| Formula | Symmetry | Case | Theory | Remark | Result | experiment |
|---|---|---|---|---|---|---|
| orthorhombic Li2VAlO4 | No. 59 | - | r2SCAN+rVV10 | - | calculated max. energy gap near EF 2.067 eV; calculated HOMO-LUMO energy gap ΔEHL 0.810 eV | - |
| MgCd2Te3 | P3m1 | As substituting for Te (next to 4 Cd), 1 in 12 | DFT (PBE) | doubtful | calculated max. energy gap near EF 0.870 eV | - |
| tetragonal LiBGeO4 | No. 82 | Cu_i^0, 35 atoms per supercell | PBE+D3 | - | calculated max. energy gap near EF 1.358 eV; calculated HOMO-LUMO energy gap ΔEHL 0.000 eV | - |
| Zn3S2Se | R3m | neutral S-on-Se antisite, 24-atom cell | PBE0@PBE | - | calculated max. energy gap near EF 3.621 eV; calculated HOMO-LUMO energy gap ΔEHL 3.621 eV | - |
| Li2Be2GeS | P4mm | neutral S vacancy, 24-atom cell | hybrid DFT (HSE06) | - | calculated max. energy gap near EF 0.448 eV; calculated HOMO-LUMO energy gap ΔEHL 0.448 eV | - |
| monoclinic HfZr2GeO8 | No. 6 | - | PBE0@PBE | - | calculated max. energy gap near EF 6.356 eV; calculated HOMO-LUMO energy gap ΔEHL 6.356 eV | - |
| sillimanite (Al2SiO5) | Pnma | Y substituting for Al (6-fold site), 1 in 8 | DFT (PBEsol) | - | calculated max. energy gap near EF 4.703 eV; calculated HOMO-LUMO energy gap ΔEHL 4.703 eV | undoped Al2SiO5 (Pnma): band gap 9.1 eV (single crystal, XPS valence edge plus core-level electron energy loss onset) |
| trigonal InAlPAs | No. 156 | S_P, 1 out of 9 | DFT (PBE) | - | calculated max. energy gap near EF 0.439 eV; calculated HOMO-LUMO energy gap ΔEHL 0.000 eV | - |